DFT results

crystal; space group; case; observed; functional; volume [Å³/atom]
hexagonal At2Ge; P6_3mc, No. 186; -; -; rev-vdW-DF2; 38
hexagonal Ag2PSbSr2; P-6m2, No. 187; -; -; DFT (PBEsol); 25
MgGeO3; P21/m; -; MgGeO3 (C2/c): volume = 10.88 Å³/atom (293 K, diffraction); HSE06+D3; 12
monoclinic Au2NaRb3Sb2; Pm, No. 6; -; -; DFT (PBEsol); 34
monoclinic Li2MgS4Si; C2, No. 5; -; -; DFT (PBEsol); 20
orthorhombic O8Ru2TaV; Imm2, No. 44; (010) biaxial strain, ε = +2.4%; -; r2SCAN meta-GGA; 11
rhombohedral Al2Co2Ti; R3m, No. 160; uniaxially strained by -1% along [0001]; -; PET-OMat-S (machine-learned potential); 13
rhombohedral InScSe2; R3m, No. 160; -; -; r2SCAN meta-GGA; 26
monoclinic perfluoromethane; C2/c, No. 15; -; volume = 13.32 Å³/atom (diffraction); vdW-DF-C09; 11
cubic GaMnPt2; Fm-3m, No. 225; -; -; DFT (PBEsol); 14
trigonal GaIn2La3; P-3m1, No. 164; (11-20) biaxial strain, ε = -0.8%; -; r2SCAN+rVV10; 29
Cs2MgI4; P21/m; -; -; DFT (PBEsol); 47
monoclinic lanthanum carbide; C2/c, No. 15; -; LaC2 (I4/mmm): volume = 16.95 Å³/atom (diffraction); HSE06 hybrid DFT; 17
RuIrO4; Pmn21; -1.2% biaxial strain in the (001) plane; -; r2SCAN meta-GGA; 11
Li2TeF6; P-31c; -; -; DFT (PBEsol); 12
HfCrRuAl; F-43m; +2.4% biaxial strain in the (111) plane; -; SevenNet-0 (machine-learned potential); 15
tetragonal NbTaTl2Zn4; P4/mmm, No. 123; (110) biaxial strain, ε = +1%; -; DFT (PBEsol); 17
cubic AgCu4Sn; F-43m, No. 216; -; -; rMS-RPBEl; 14
hexagonal CMn2; P6_3/mmc, No. 194; -; -; optB88-vdW; 9
orthorhombic Au5In2; Cccm, No. 66; -; -; PET-OMat-S (machine-learned potential); 20
tetragonal AuCs4O2RbSe; P4/mmm, No. 123; -; -; SevenNet-l3i5 (machine-learned potential); 38
hexagonal barium ruthenium trioxide; P6_3mc, No. 186; -; BaRuO3 (R-3m): volume = 13.78 Å³/atom (diffraction); r2SCAN meta-GGA; 15
C22F14; C2/m; at 8 GPa; C22F14 (C2/m) at ambient pressure: volume = 12.50 Å³/atom (diffraction); PET-OMAD-S+D3(BJ) (machine-learned potential); 10
tetragonal As2BiCd4K4Sb; I4mm, No. 107; (110) biaxial strain, ε = -1.2%; -; HSE06 hybrid DFT; 30